DFT results

C-type Ho2O3, window: 120 400; r2SCAN; strongest Raman line between 120 and 400 cm⁻¹: 387 cm⁻¹; scattering efficiency of the strongest Raman line between 120 and 400 cm⁻¹: 119.1 10⁻⁹ per cm and steradian; scattering efficiency of all the Raman lines between 120 and 400 cm⁻¹, longitudinal ones aside: 145.6 10⁻⁹ per cm and steradian; share of the strongest Raman line between 120 and 400 cm⁻¹ in the spectrum's area: 67 %; highest vibration at Γ, without the longitudinal shift: 602 cm⁻¹ [experiment: highest zone-centre phonon 590 cm⁻¹ (powder, Raman)]
β-TaON (space group P2_1/c, #14); r2SCAN+rVV10 (remark: with a line 82% as strong at 146 cm⁻¹); strongest Raman line between 120 and 400 cm⁻¹: 131 cm⁻¹